DFT results

PET-OMat-S (machine-learned potential) run on Li2AuGe (F-43m, #216), neutral Au vacancy (VAu), 32-atom supercell, referenced to the pure elements finished: E_form = 1.6 eV
vdW-DF-C09 run on CaHfIr(100) surface (P4/nmm, #129), film 9.0 angstroms in thickness finished: average DOS within approximately ±0.2 eV of the Fermi level = 0.945 states/eV per atom
PBEsol+DMFT run on BaPdN (P42/mmc) finished: largest persistent d-electron local moment in the paramagnet = 0.068 Bohr magnetons, largest instantaneous d-shell moment m_inst = 0.782 Bohr magnetons
PET-MAD-S 1.6 (machine-learned potential) run on LiAgMoO4(100) surface (I-4, #82), film 5.0 angstroms in thickness finished: surface energy = 0.3 J/m²
r2SCAN run on AgHgSI (Pmma, #51) finished: volume = 30 Å^3/atom [experiment: volume = 29.06 Å³/atom (diffraction)]
LDA run on HfSnSSe3 (Pm, #6) finished: average DOS within approximately ±0.2 eV of the Fermi level = 0.249 states/eV per atom
HSE06 run on Mg2Ge2PSbAs2 (C2, #5) finished: calculated VBM–CBM gap = 1.5 eV
HSE03 run on CaV2O5 (Pmmn, #59), vanadium-site In (In_{V}), site fraction 1/8 (remark: not the ground state) finished: calculated highest occupied to lowest unoccupied eigenvalue gap = 1.566 eV, total spin moment ms of the cell = 6 Bohr magnetons, maximum site-projected spin moment = 1.008 Bohr magnetons
HSE06 run on Cs2TcCl4I2 (I4/mmm), neutral Cs vacancy, 36-atom cell finished: average DOS within approximately ±0.4 eV of the Fermi level = 0.423 states/eV per atom
MS-B86bl run on L11 PtCu (R-3m, #166), Pt-site Sn (SnPt), Sn doping level: 12.5% finished: average DOS within approximately ±0.4 eV of the Fermi level = 0.380 states/eV per atom
HSEsol run on TiV3(001) surface (Cmcm, #63), film 4.2 angstroms in thickness finished: average DOS within approximately ±0.2 eV of the Fermi level = 0.566 states/eV per atom
r2SCAN+D3(BJ) run on ordered Mg0.5Zn1.5La (P4/mmm, #123) finished: average DOS within approximately ±0.4 eV of the Fermi level = 0.695 states/eV per atom